When TiCoAl2 (Cmmm) is calculated with r2SCAN, the density of electronic states g(E) within roughly 0.4 eV on either side of the Fermi level is 0.676 states/eV per atom.
When zinc blende Si0.5Ge0.5 ([001], [110] shear strain component = +1.2%) is calculated with r2SCAN, the ⟨d_NN⟩ is 2.394 angstrom, the min. Si–1NN distance is 2.394 angstrom and the first-shell Si bond distance (max.) is 2.407 angstrom.
When CuGaI4 (C2) is calculated with Hartree-Fock, the volume per atom is 51.3 Å³/atom. In experiments on CuGaI4 (I-4), the volume is 35.91 Å³/atom (diffraction).
We ran PET-OMat-S (machine-learned potential) on Rh3Zn2In (P4/mmm) and found that its volume per atom is 14.8 Å³/atom.
We ran r2SCAN on CsInW2O8 (P-3m1) (-2% biaxial strain in the (10-10) plane) and found that its length of lattice vector c is 7.959 angstrom, its density is 5.184 g cm⁻³, its ⟨d_NN⟩ is 1.913 angstrom, its min. In–1NN distance is 2.121 angstrom, its first-shell In bond distance (max.) is 2.132 angstrom and its ε_zz (z normal to the (10-10) plane) is 1.271 %.
When monoclinic Sc6P3TeSe2 (C2/m) is calculated with PBEsol, the density of electronic states g(E) within roughly 0.4 eV on either side of the Fermi level is 0.395 states/eV per atom.
When Ni2ZrGe2 (I4/mmm) is calculated with HSE06, the lowest zone-center optical phonon frequency (negative if imaginary) is 112.8 cm-1.
When cubic Bi2Mg6N (Fm-3m) is calculated with PET-OMAD-S (machine-learned potential), the longitudinal wave velocity of the polycrystalline aggregate is 3.651 km/s, the polycrystalline transverse sound velocity is 1.679 km/s and the Θ_D (elastic) is 206.8 K.